Task: estimate the r2SCAN result for Li3DyP2 (P-3m1).
Answer: r2SCAN high-frequency relative permittivity 10.15

Q: What does r2SCAN give for MgHgTe$_{2}$ (R3m)?
A: The r2SCAN high-frequency relative permittivity is 8.44.

Q: What does r2SCAN give for Ti$_{3}$O$_{3}$N$_{2}$ (Cmcm)?
A: The r2SCAN high-frequency relative permittivity is 7.72.

Q: What does r2SCAN give for GaAl$_{2}$N$_{3}$ (Cm)?
A: The r2SCAN high-frequency relative permittivity is 4.56.

Task: estimate the r2SCAN result for B$_{2}$S$_{2}$O$_{9}$ (C2).
Answer: r2SCAN high-frequency relative permittivity 2.59

Q: What does r2SCAN give for CuMgGaTe$_{3}$ (Cm)?
A: The r2SCAN high-frequency relative permittivity is 8.78.

Q: What does r2SCAN give for LaTaO4 (Pbcm)?
A: The r2SCAN high-frequency relative permittivity is 4.71.
In experiments on LaTaO4 (monoclinic P21/c), the electronic permittivity is 4.63 (ceramic, 300 K, infrared reflectivity fit).

Q: What does r2SCAN give for Ba3CdTa2O9 (P-3m1)?
A: The r2SCAN high-frequency relative permittivity is 4.38.

Q: What does r2SCAN give for α-Na$_{2}$UO$_{4}$?
A: The r2SCAN high-frequency relative permittivity is 3.58.

Task: estimate the r2SCAN result for pyrochlore La$_{2}$Hf$_{2}$O$_{7}$.
Answer: r2SCAN high-frequency relative permittivity 4.31

Task: estimate the r2SCAN result for TbHBr2 (P63/mmc).
Answer: r2SCAN high-frequency relative permittivity 4.01

Task: estimate the r2SCAN result for NaAlO$_{2}$ (Pna2$_{1}$).
Answer: r2SCAN high-frequency relative permittivity 2.49

Q: What does r2SCAN give for MgGa$_{2}$SnN$_{4}$ (I-42m)?
A: The r2SCAN high-frequency relative permittivity is 5.73.

Task: estimate the r2SCAN result for SrAgP (P6$_{3}$/mmc).
Answer: r2SCAN high-frequency relative permittivity 11.03

Task: estimate the r2SCAN result for MgMoN2 (P63/mmc).
Answer: r2SCAN high-frequency relative permittivity 11.17

Task: estimate the r2SCAN result for CuHg$_{2}$AlS$_{4}$ (I-4).
Answer: r2SCAN high-frequency relative permittivity 8.32